With SevenNet-l3i5 (machine-learned potential), we obtain for CaIn$_2$Al$_2$ (Imm2, #44) an energy of formation of -0.2 eV per atom.
With DFT-PBEsol, we obtain for Nb4CN3 (Cmmm) a lattice constant a of 6.231 Å, a lattice constant b of 8.799 Å, a lattice constant c of 3.107 Å, a density of 8.297 g/cm³ and a mean distance to the nearest neighbour of 2.174 Å.
As measured, BN (F-43m) has a volume of 5.91 Å³/atom (diffraction). With TPSS, we obtain for w-BN a volume of 6 Å³ per atom.
Calculations on AgLiClBr (P3m1, #156) with PET-OMat-S (machine-learned potential) yield an elastic constant C44 of 4.79 GPa, a Poisson's ratio (Hill average) of 0.403, a longitudinal speed of sound in a polycrystal of 2.922 km/s, a transverse speed of sound in a polycrystal of 1.179 km/s and an elastic Debye temperature of 133.3 K.